Calculated properties

1. CaThSb2 (space group R-3m): DFT (r2SCAN) compression modulus 52 GPa
2. LiMg3Ti7SiO16 (space group P1, no. 1): r²SCAN+U compression modulus 154 GPa
3. Ta48CrSi15 (space group P1, no. 1): DFT (r2SCAN) compression modulus 214 GPa
4. Hf3S4 (space group P6_3/m, no. 176): DFT (r2SCAN) compression modulus 81 GPa
5. Ti2FeCo3GaGe (space group P3m1, no. 156): DFT (r2SCAN) compression modulus 154 GPa
6. ZrRh3Au2 (space group P-3m1, no. 164): DFT (r2SCAN) compression modulus 193 GPa
7. PbNi3O4 (space group P4/nmm): r²SCAN+U compression modulus 72 GPa
8. LiLaTe2 (space group R-3m, no. 166): r²SCAN+rVV10 compression modulus 33 GPa
9. Fe3Pd (space group P4/nmm): DFT (r2SCAN) compression modulus 173 GPa
10. MnAl2O4 spinel (space group Fd-3m): r²SCAN+U+rVV10 compression modulus 202 GPa; vs lab value: bulk modulus = 200 GPa (single crystal, Brillouin scattering)
11. KSr2Ta4Ru8Sn4 (space group P4/mmm, no. 123): r²SCAN+rVV10 compression modulus 55 GPa
12. Ta11WB6 (space group Cm): DFT (r2SCAN) compression modulus 265 GPa
13. NiAs-type PtSn: DFT (r2SCAN) compression modulus 146 GPa
14. BaHf8C4O8 (space group P-3m1, no. 164): DFT (r2SCAN) compression modulus 104 GPa
15. Na8Ta9N18 (space group C2/m): DFT (r2SCAN) compression modulus 131 GPa
16. K2NaSrCaY3Mn4O16 (space group P1, no. 1): DFT (r2SCAN) compression modulus 118 GPa
17. CsMnSe2 (space group P6222): r²SCAN+rVV10 compression modulus 15 GPa
18. KGaTi2O6 (space group Cmcm): r²SCAN+rVV10 compression modulus 82 GPa
19. CuAl2Se4 (space group I-42m, no. 121): DFT (r2SCAN) compression modulus 43 GPa
20. Zr4Ta9C11 (space group P-1, no. 2): DFT (r2SCAN) compression modulus 254 GPa
21. NaSrCaNF2 (space group P3m1): DFT (r2SCAN) compression modulus 57 GPa
22. Na2HgGeO4 (space group C2/c, no. 15): DFT (r2SCAN) compression modulus 59 GPa
23. Li2BaAl2O2N2 (space group P4/m): DFT (r2SCAN) compression modulus 105 GPa
24. CeFe2P2 (space group I4/mmm): DFT-PBEsol compression modulus 133 GPa